First-principles data

With DFT (LDA), we obtain for Li2Sr (Fd-3m) an atomic volume of 29 Å3/atom.
Calculations on Mn3Sn (I4/mmm) (+3.6% biaxial strain in the (001) plane) with DFT (PBEsol) yield an out-of-plane strain normal to (001) of -3.877 %.
In experiments on Tl4V2O7 (P-3m1), a = 5.939, c = 7.732 Å (293 K, diffraction). In experiments on Tl4V2O7 (phase not stated), the density is 8.21 g/cm³ (292 K). With DFT (PBE), we obtain for Tl4V2O7 (P-3m1) an a of 6.076 angstrom, a lattice parameter c of 7.913 angstrom, a ρ_calc of 6.770 g/cc and a nearest-neighbor distance averaged over all atoms of 2.019 angstrom.
With PBE+U, we obtain for Co2Os2O7 (Fd-3m) a net magnetization of 0.4 μB per atom.